ZnMgBr4 (P2/m, No. 10) by MACE-MPA-0+D3(BJ) (machine-learned potential) → volume 25.4 Å³/atom
ZnMgO2 (P3m1, No. 156), biaxial ε∥ = +1.5%, (0001) plane by SevenNet-0 (machine-learned potential) → volume 12.5 Å³/atom
Al2AgNi (R-3m, No. 166) by EAM (force field) (remark: doubtful: it relaxed to a cell whose proportions differ from the given one's by over 8%) → volume 15.5 Å³/atom
SiO2 (I41/amd) by DFT-LDA → volume 8.4 Å³/atom; vs lab value: SiO2 (P3221): volume 12.58 Å³/atom (298 K, diffraction)
Ta2CS (R-3m), -1.2% biaxial strain in the (10-10) plane by r2SCAN meta-GGA → volume 13.6 Å³/atom
cubic perovskite cesium tin fluoride by PET-OMat-S (machine-learned potential) → volume 22.2 Å³/atom; vs lab value: CsSnF3 (P21/c): volume 22.72 Å³/atom (296 K, diffraction)
TiAl (P-6m2) by DFT (PBEsol) → volume 16.3 Å³/atom
Zr3NbTi4Si8 (Pmm2) by revPBE → volume 16.4 Å³/atom
ZnAgYP2 (P3m1, No. 156) by DFT-LDA → volume 18.1 Å³/atom
beta-iron monoboride (Pnma, No. 62), ferromagnetic by revPBE → volume 8.1 Å³/atom; vs lab value: FeB (Pnma): volume 8.23 Å³/atom (300 K, diffraction)
MoW2Si6 (C222, No. 21), biaxial ε∥ = +2.4%, (100) plane by AM05 → volume 13.7 Å³/atom
W4S7Te (Cm), -0.8% uniaxial strain along [100] by PBE+D3(BJ) → volume 18.4 Å³/atom